DFT results

## Al$_2$GaAs$_3$ (P3m1)
DFT (LDA) results
volume: 22.3 Å³ per atom

## pyrite-type RhS$_2$
DFT-PBEsol results
bulk modulus: 149 GPa

## ZnSe (Fm-3m)
DFT-PBE results
remark: doubtful
density of states within about 0.2 eV of the Fermi level: 0.273 states/eV per atom

## Sb$_3$AlP$_4$ (P$\bar{4}$m2), at the lattice parameters of In$_3$AlP$_4$
DFT-r2SCAN results
density of states within about 0.2 eV of the Fermi level: 0.414 states/eV per atom

## hexagonal Ag$_2$O (P$\bar{3}$m1)
DFT-PBEsol results
volume: 13.7 Å³ per atom
lab value: Ag2O (Pn-3m): volume = 17.50 Å³/atom (diffraction)

## TiVC2 (P4/mmm)
DFT (LDA) results
energy of formation: -0.75 eV per atom

## MgCuO2 (R3m)
MACE-MPA-0 (machine-learned potential) results
bulk modulus: 119 GPa

## GeSSe (P3m1), [0001] axis strained uniaxially by -1%
r2SCAN+D3(BJ) results
volume: 21.0 Å³ per atom